| Crystal | Space group | System | Method | Remark | Result | measured |
|---|---|---|---|---|---|---|
| K2BaSnTe4 | I-42m | - | hybrid DFT (HSE06) | - | computed smallest direct band-gap energy Eg,dir 1.57 eV | - |
| caesium silver bismuth chloride double perovskite | No. 225 | - | DFT (r2SCAN) | - | CBM effective mass 0.39 m₀ | - |
| Rh2MoO6 | No. 136 | spin-paired calculation | r2SCAN+U | - | E_f -1.41 eV atom⁻¹ | - |
| Cs3V5O14 | No. 157 | - | r2SCAN, of the electrons alone, at long wavelengths | - | refractive index 1.990; birefringence δ 0.450 | - |
| Ta2Si2CN4 | No. 164 | wavelength: 633, thickness: 10 | r2SCAN, for the best-conducting or the mean polarisation | - | Epl of the lowest plasmon mode (best-conducting or average polarization) 2.00 eV | - |
| Ba4MoO4(PO4)2 | P-3m1 | - | DFT (r2SCAN) | - | mean atomic volume 15.6 Å³/atom | - |
| SiAsCl | No. 31 | - | r2SCAN, of the electrons alone | - | birefringence δ 0.593; refractive index 2.335 | - |
| LuCuSeS | No. 156 | - | DFT (r2SCAN) | - | E_f -1.44 eV atom⁻¹ | - |
| potassium disulfate | No. 15 | - | hybrid DFT (HSE06) | - | computed smallest direct band-gap energy Eg,dir 7.54 eV | - |
| Li4MgN2 | No. 141 | - | DFT (r2SCAN) | - | mass density 1.73 g/cm³; ΔE vs. competing phases 79 meV atom⁻¹; atomisation energy per atom 3.02 eV atom⁻¹ | - |
| AgPb3BiTe5 | No. 160 | - | r2SCAN+rVV10 | - | mass density 8.12 g/cm³; ΔE vs. competing phases 22 meV atom⁻¹; atomisation energy per atom 3.11 eV atom⁻¹ | - |
| RbSnF3 | No. 160 | - | DFT (r2SCAN) | - | E_f -2.64 eV atom⁻¹ | - |
| AuSbTe | P3m1 | - | r2SCAN+rVV10 | - | net spin moment 0.00 μB/atom | - |
| Ca7Mg5Te4O24 | No. 146 | - | DFT (r2SCAN) | - | mean atomic volume 11.7 Å³/atom | - |
| SrCaIBr3 | No. 4 | - | r2SCAN+rVV10 | without LO-TO splitting | highest Γ-point phonon frequency 190 1/cm | - |
| La2NF | R-3m | - | DFT-PBEsol | - | ρ_max/ρ_min over crystal directions 2.88; e-ph-limited resistivity at 300 K, minimised over current direction 16.30 micro-ohm cm; line resistivity at 8 nm linewidth and 300 K (square cross-section) 30.9 micro-ohm cm; Drude relaxation time at 300 K 12.3 fs; plasma frequency (PBEsol) 4.37 eV; resistivity due to phonon scattering at 77 K, calculated with Ziman's formula 3.12 micro-ohm cm | - |
| ZrNiGeSi2 | No. 65 | - | DFT-PBE | - | mass density 5.85 g/cm³; ΔE vs. competing phases 106 meV atom⁻¹; atomisation energy per atom 5.27 eV atom⁻¹; Fermi-level density of states 0.20 per eV per atom | - |
| RbTiO2(OH) | No. 40 | - | DFT (r2SCAN) | - | mean atomic volume 15.5 Å³/atom | - |
| MoNO3(AsO4) | C2 | - | r2SCAN+D4 | - | E_f -1.20 eV atom⁻¹ | - |
| Li2CuSb | No. 216 | - | DFT (r2SCAN) | - | mass density 5.30 g/cm³; ΔE vs. competing phases 33 meV atom⁻¹; atomisation energy per atom 2.87 eV atom⁻¹ | - |
| GeSe | Pmmn | - | optB86b-vdW | - | mean atomic volume 22.5 Å³/atom | GeSe (Pnma): volume = 22.57 Å³/atom (diffraction) |
| Rb2NaSbF6 | No. 225 | - | hybrid DFT (HSE06) | - | computed energy gap 5.41 eV | - |
| RhPb4 | No. 97 | - | DFT (r2SCAN) | - | E_f -0.01 eV atom⁻¹ | - |
| Cs2CdO2 | No. 139 | - | hybrid DFT (HSE06) | - | net spin moment 0.00 μB/atom | - |